Within WC, K4Li4SeSTe2 (#107) is found to have a formation energy from the elements of -1.14 eV per atom.
Within r²SCAN, MgZrN2 (#166) (+2% (0001) biaxial strain) is found to have a V/N of 11.8 Å3/atom.
Within optB88-vdW, MoPt3 (#123) is found to have a DOS within ~0.2 eV of EF of 0.840 states/eV per atom and a mean Fermi velocity ⟨vF⟩ of 4.953 10⁵ m/s.
Be2SnPbPAs3 (#1) was studied in GGA-PBEsol, where its V/N equals 21.8 Å3/atom.
In experiments on unstrained CoSi2 (Fm-3m), the volume is 12.87 Å³/atom (diffraction). fluorite-type CoSi2 (+1% (110) biaxial strain) was studied in SCAN+rVV10, where its V/N equals 12.5 Å3/atom.
Within Stillinger-Weber (force field), CdZn3Te4 (#115) (remark: without LO-TO splitting) is found to have a highest optical phonon frequency at Γ of 273 cm^-1.
TiReSeTe3 (#156) was studied in HSE06 (remark: doubtful), where its largest local spin magnetic moment μ_spin equals 0.127 μB.
Within r²SCAN, NiCu (#221) is found to have a ρ of 9.298 g/cm3, an average nearest-neighbour interatomic distance of 2.420 angstrom, a unit-cell parameter a of 2.795 angstrom and an average Ni-site bond length (8 nearest neighbors) of 2.420 angstrom.